La₄SiGeBr₄ in P2/m, shear strain of +2.4% between the [100] and [010] directions
functional: HSE06+D3
calculated E_gap: 0.64 eV

Zn₄MgS₄Te in I4̄m2
functional: DFT-HSE06
calculated E_gap: 2.19 eV

AlScAg₂S₂Te₂ in C2
functional: evGW@r2SCAN
calculated E_gap: 2.48 eV

ScP in P6̄m2
functional: mTASK
calculated E_gap: 0.00 eV
observed: ScP (Fm-3m): band gap = 1.1 eV

Ti₃Se₄Te₂ in P6̄m2, with the lattice vectors of Mo₃Se₄Te₂
functional: HSEsol
calculated E_gap: 0.00 eV

Ta₄Se₃S₅ in Cm, Cm configuration, 58% heteroatomic pairs
functional: rev-vdW-DF2
calculated E_gap: 0.00 eV

Bi₂AgS₃Cl in P2₁/m, -1% (001) biaxial strain
functional: rSCAN
calculated E_gap: 0.95 eV

NaBa4Ta3O12 in Im-3m, +1.5% shear strain between [110] and [001]
functional: HSEsol+SOC
calculated E_gap: 4.45 eV

Al₈Cu in I4/mmm, +2% (001) biaxial strain, out-of-plane dimension fixed
functional: DFT-HSE06
calculated E_gap: 0.00 eV

Cd₂NaCsP₂ in P4mm
functional: DFT-r2SCAN
calculated E_gap: 0.62 eV

NbAlN in P4/nmm
functional: DFT-r2SCAN
calculated E_gap: 0.00 eV

In₇Te in Fm3̄m, +1.6% strain applied along the [111] axis
functional: DFT-HSE06
calculated E_gap: 0.00 eV

Mg4BC in P-3m1, P-3m1 order with 100% unlike pairs
functional: DFT-r2SCAN
calculated E_gap: 0.00 eV

SnCdCu₂Se₄ in C2
functional: HSE06+D3(BJ)
calculated E_gap: 0.00 eV
observed: SnCdCu2Se4 (I-42m): band gap = 0.9 eV

Na4AlGaF10 in C2/m
functional: DFT-HSE06
calculated E_gap: 8.16 eV

Ga₂CoFe₄ in R3̄m
functional: WC
calculated E_gap: 0.00 eV

Na2CdSiSe3Te in Cm, at 0.5 GPa
functional: DFT-HSE06
calculated E_gap: 1.89 eV

BiAsTe in Pnma
functional: DFT-HSE06
calculated E_gap: 0.53 eV

W2ZrS5Te in Cm
functional: r2SCAN+D3(BJ)
calculated E_gap: 0.30 eV

HfPbS₃ in R3c, -2.4% (0001) biaxial strain, out-of-plane dimension fixed
functional: DFT-PBEsol
calculated E_gap: 0.91 eV

Rb₂GeClBr₅ in I4mm, +2.4% (001) biaxial strain
functional: DSH
calculated E_gap: 3.76 eV

Ru₂LaAsP in I4mm
functional: LDA+U+SOC
calculated E_gap: 0.00 eV

CaSbSe₂F in P4/nmm
functional: DFT (LDA)
calculated E_gap: 0.00 eV

C46H26Br6N8O12 in P-1, at 3 GPa
functional: DD-r2SCANH
calculated E_gap: 2.96 eV

TaP in I4₁md, +2% strain applied along the [001] axis
functional: WC
calculated E_gap: 0.00 eV
observed: unstrained TaP (I41md): band gap = 0 eV (metallic, no gap)

TlOBr in Pmmn
functional: r2SCAN+D3(BJ)
calculated E_gap: 1.01 eV

montroydite (HgO) in Pnma
functional: ωB97X
calculated E_gap: 7.34 eV
observed: band gap = 1.9 eV (montroydite)

InScY₆N₈ in P2/m
functional: GW (G0W0@PBEsol)
calculated E_gap: 1.13 eV

AlAg₂BaTe₄ in I4̄2m, with the lattice vectors of BaAg₂AlSe₄
functional: DFT-PBEsol
calculated E_gap: 0.00 eV

PtTi₃ in Pm3̄m
functional: WC
calculated E_gap: 0.00 eV
observed: PtTi3 (Pm-3n): band gap = 0 eV (a metal, no gap)

In3AlP2Sb2 in Amm2
functional: TASK
calculated E_gap: 1.01 eV

Pb₅STe₄ in R3̄m
functional: AM05
calculated E_gap: 0.57 eV